Computed values

formula  symmetry  system  functional  average volume per atom [Å^3/atom]  measured
ordered InP0.2As0.8  I-4m2  +1.5% (001) biaxial strain  DFT (PBE)  29  -
Co2Ni3Al5  Cmmm  -  DFT (PBEsol)  12  -
B20 MnSi  P213  +3% uniaxial strain along [110]  PET-OMat-S (machine-learned potential)  12  unstrained MnSi (P213): volume 11.82 Å³/atom (diffraction)
ordered Hf0.5Zr0.5O2  Pc  +1.5% (010) biaxial strain  DFT (PBE)  12  -
NiAs-type nickel sulphide  -  +1.2% (0001) biaxial strain  PET-OMat-S (machine-learned potential)  13  unstrained NiS (P63/mmc): volume 13.71 Å³/atom (300 K, diffraction)
Mn2Nb4Si3Ge2  Ibam  -  DFT (PBE)  15  -
Hg2STe  P3m1  -  DFT (LDA)  29  -
ordered NaMg0.5Cd0.5  P6_3/mmc  [1-100] axis strained uniaxially by +1.5%  DFT (PBE)  29  -
antifluorite dipotassium hexabromoplatinate  -  +1.5% (001) biaxial strain  DFT (PBEsol)  29  unstrained K2PtBr6 (Fm-3m): volume 30.80 Å³/atom (diffraction)
carbon dioxide  Fm-3m  -  MACE-MPA-0 (machine-learned potential)  7  CO2 (Pa-3): volume 14.82 Å³/atom (150 K, diffraction)
CoCuAl  F-43m  -  DFT (PBEsol)  14  -
Pb5CdTe6  C2/m  -  PET-MAD-S 1.6 (machine-learned potential)  34  -